First-principles data

We ran HSE06 hybrid DFT on the S_i^{0} defect in 2H-MoS2 (space group No. 194) (24-atom supercell) and found that its computed widest gap near the Fermi level is 1.170 eV and its computed gap between filled and empty levels is 1.170 eV.
We ran PET-MAD-S 1.6 (machine-learned potential) on monoclinic PtPdSe2S2(0 1 0) (space group No. 14) (film thickness 8.3 Å) and found that its surface energy is 0.6 J/m2.
When the Vac_Al^{0} defect in hexagonal Zr2AlN (space group No. 194) (32-atom supercell) is calculated with r2SCAN meta-GGA, the density of states within about 0.4 eV of the Fermi level is 0.454 states/eV per atom.
When orthorhombic Pt2GeSi (space group No. 31) is calculated with DFT (PBE), the volume is 16 Å³/atom.
We ran DFT (PBE) on the Sn_In defect in CuPt-ordered InGaSb2 (1 out of 7) and found that its lattice constant a is 4.560 Å, its lattice constant c is 22.37 Å, its mean distance from the doped site to its 4 nearest neighbours is 2.868 Å and its change in volume per atom is 0.782 %.
When a 2D slab of monoclinic HfZrS4 (space group No. 12) (2-layer-thick film) is calculated with HSE06@PBE, the ionization potential is 6.9 eV.
When rhombohedral GeI2 (space group No. 166) is calculated with rVV10, the elastic constant C44 is 5.75 GPa and the Poisson's ratio (Hill average) is 0.300.
When La2FeAlO6 (space group R-3) is calculated with DFT (PBE) (remark: not the ground state), the volume is 12 Å³/atom.
We ran rev-vdW-DF2 on monoclinic HfPtS4 (space group No. 10) and found that its computed smallest direct gap is 0.919 eV.
When the Vac_Ti^{0} defect in orthorhombic Pb3ZrTi2O9 (space group No. 25) (relative to the pure elements, supercell of 30 atoms) is calculated with DFT (PBE), the formation energy is 12.4 eV.
We ran DFT (PBE) on the In_Si defect (site 2 of 3) in trigonal TaSi3C4 (space group No. 156) (1 out of 12) (remark: doubtful) and found that its density of states within about 0.4 eV of the Fermi level is 0.243 states/eV per atom.
We ran PBE0@PBE on the Zn_Ga defect in a sheet of GaS (1 out of 18) (remark: doubtful) and found that its ionization potential is 6.9 eV.
We ran r2SCAN+D4 on the (311) surface of Mg (space group Fm-3m) (9.5 Å film) and found that its surface energy is 0.8 J/m2. When Mg (P63/mmc) is measured, the mean surface energy is 0.79 J/m².
When orthorhombic Hf3ZrCN3 (space group No. 38) is calculated with DFT (PBE), the formation energy is -1.6 eV/atom.
When L21 VCo2Sn is calculated with DFT (PBEsol), the density of states within about 0.4 eV of the Fermi level is 1.099 states/eV per atom, the spin polarisation near the Fermi level is 24.46 % and the largest spin moment on one atom is 1.014 μB.
When a vanadium dopant on a silicon site in willemite-II Si3N4 (space group No. 220) (1 out of 12) is calculated with SevenNet-0 (machine-learned potential), the substitution energy is 1.7 eV.
We ran r2SCAN+D4 on a neutral Ga vacancy (site 4 of 4) in NaLiGa8 (space group C2/m) (30-atom cell) and found that its density of states within about 0.4 eV of the Fermi level is 0.254 states/eV per atom.
We ran SevenNet-l3i5+D3(BJ) (machine-learned potential) on GaAs and found that its volume is 23 Å³/atom. Experimentally, it has a volume of 22.59 Å³/atom (diffraction).
We ran DFT (PBEsol) on rhombohedral CoAl(10-10) (space group No. 166) (film thickness 3.9 Å) and found that its surface energy is 1.9 J/m2.
We ran r2SCAN meta-GGA on cubic TaTi (space group No. 221) (remark: doubtful: it includes the strain energy of another functional's geometry) and found that its energy of mixing from Ta and Ti in the Im-3m structure is 63.35 meV/atom.
We ran DFT (PBEsol) on cubic PdTe2 (space group No. 205) and found that its density is 8.456 g/cm³, its mean distance to the nearest neighbour is 2.714 Å, its lattice constant a is 6.574 Å and its mean distance from Te to its 4 nearest neighbours is 2.782 Å. As measured, PdTe2 (Cd(OH)2 (C6) type, P-3m1) has a density of 8.3 g/cm³ (single crystal, X-ray density).
We ran HSE06@PBE on a sheet of Sb2SeTe2 (space group R3m) (1 layer) and found that its computed smallest direct gap is 1.211 eV. As measured, bulk Sb2SeTe2 (R-3m) has a band gap of 0.34 eV (296 K, optical transmission).
When the Rh_Pt defect (next to 6 Te) in trigonal PtSeTe (space group No. 164) (1 out of 8) is calculated with DFT (PBE), the density of states within about 0.4 eV of the Fermi level is 0.393 states/eV per atom.
We ran DFT (PBEsol) on tetragonal SrYCoO4(1 0 0) (space group No. 107) (film thickness 9.2 Å) and found that its work function is 3.4 eV.